## rhombohedral GaAlO2 (gallium aluminum oxide) (R-3m, #166), +2.4% uniaxial strain along [1-100]
r2SCAN results
remark: without LO-TO splitting
highest zone-center phonon frequency: 717 cm-1

## cubic NaLi3TiS4 (sodium lithium titanium sulfide) (P-43m, #215)
r2SCAN results
remark: without LO-TO splitting
highest zone-center phonon frequency: 501 cm-1

## tetragonal Sr2LaNbO6 (strontium lanthanum niobium oxide) (I4/m, #87)
PBEsol results
remark: without LO-TO splitting
highest zone-center phonon frequency: 772 cm-1

## tetragonal Sr3V2O6 (strontium vanadium oxide) (I4/mmm, #139)
PET-OMat-S (machine-learned potential) results
remark: without LO-TO splitting
highest zone-center phonon frequency: 597 cm-1

## VPd2 (Immm), -1.6% uniaxial strain along [001]
MEAM (force field) results
remark: without LO-TO splitting
highest zone-center phonon frequency: 259 cm-1

## monoclinic Na2MgZrTe4 (sodium magnesium zirconium telluride) (P2/m, #10)
PBEsol results
remark: without LO-TO splitting
highest zone-center phonon frequency: 228 cm-1

## hexagonal intermetallic MgZr3 (P-6m2, #187)
EAM (force field) results
remark: without LO-TO splitting
highest zone-center phonon frequency: 291 cm-1

## wurtzite InSb (P63mc, #186), +1.5% shear strain between [0001] and [1-100]
PBEsol+D3(BJ) results
remark: without LO-TO splitting
highest zone-center phonon frequency: 183 cm-1
experiment: unstrained InSb (zinc blende, F-43m): highest zone-centre phonon 180 cm⁻¹ (Raman spectroscopy)

## cubic YCrF6 (yttrium chromium fluoride) (Fm-3m, #225), on the lattice of YTiF6
r2SCAN results
remark: without LO-TO splitting
highest zone-center phonon frequency: 601 cm-1

## hexagonal KZnP (potassium zinc phosphide) (P63/mmc, #194)
PBEsol results
remark: without LO-TO splitting
highest zone-center phonon frequency: 327 cm-1

## orthorhombic Co4AlIn2Ge (cobalt aluminum indium germanide) (Pmmm, #47), +4.5% biaxial strain in the (001) plane
r2SCAN results
remark: without LO-TO splitting
highest zone-center phonon frequency: 276 cm-1

## orthorhombic intermetallic Ca2AgZn2 (Immm, #71)
PBEsol results
remark: without LO-TO splitting
highest zone-center phonon frequency: 203 cm-1

## YInAl2N4 (I-4), +4.5% biaxial strain in the (001) plane, other dimensions held
PET-OMAD-S+D3(BJ) (machine-learned potential) results
remark: without LO-TO splitting
highest zone-center phonon frequency: 608 cm-1

## tetragonal BeTe (beryllium telluride) (P42/mnm, #136), +2% uniaxial strain along [110]
r2SCAN results
remark: without LO-TO splitting
highest zone-center phonon frequency: 500 cm-1
experiment: BeTe (F-43m): highest zone-centre phonon 461 cm⁻¹ (film, Raman scattering)

## L12 MnNi3 (Pm-3m), +1.6% biaxial strain in the (001) plane, other dimensions held
r2SCAN results
remark: without LO-TO splitting
highest zone-center phonon frequency: 283 cm-1

## orthorhombic Cd1 Ge1 Li2 Se2 Te2 (Fmm2, #42), +2% biaxial strain in the (010) plane
PBEsol+D3 results
remark: without LO-TO splitting
highest zone-center phonon frequency: 405 cm-1

## β-InSe (P63/mmc, #194), -0.5% uniaxial strain along [11-20]
HSE06+D3 results
remark: without LO-TO splitting
highest zone-center phonon frequency: 231 cm-1
experiment: unstrained InSe (P63/mmc): highest zone-centre phonon 226.7 cm⁻¹ (single crystal, Raman)

## tetragonal CoSi2 (cobalt silicide) (P4/mmm, #123)
PBEsol results
remark: without LO-TO splitting
highest zone-center phonon frequency: 516 cm-1

## trigonal AgSnGaF6 (silver tin gallium fluoride) (P3, #143), +1.5% biaxial strain in the (0001) plane
r2SCAN results
remark: without LO-TO splitting
highest zone-center phonon frequency: 522 cm-1

## cubic intermetallic ScAgPdIn (F-43m, #216)
HSE06 results
remark: without LO-TO splitting
highest zone-center phonon frequency: 205 cm-1

## NbPt2Ni (I-4m2)
PET-OMat-S (machine-learned potential) results
remark: without LO-TO splitting
highest zone-center phonon frequency: 182 cm-1

## monoclinic K1 Rb1 S4 Sb2 (C2, #5), +1.6% biaxial strain in the (001) plane
PBEsol results
remark: without LO-TO splitting
highest zone-center phonon frequency: 329 cm-1

## rhombohedral As1 I1 Sr2 (R-3m, #166), -1.5% uniaxial strain along [1-100]
CHGNet 0.3.0+D3(BJ) (machine-learned potential) results
remark: without LO-TO splitting
highest zone-center phonon frequency: 146 cm-1

## tetragonal Ba2CaScSb2 (barium calcium scandium antimonide) (P-4m2, #115)
r2SCAN results
remark: without LO-TO splitting
highest zone-center phonon frequency: 212 cm-1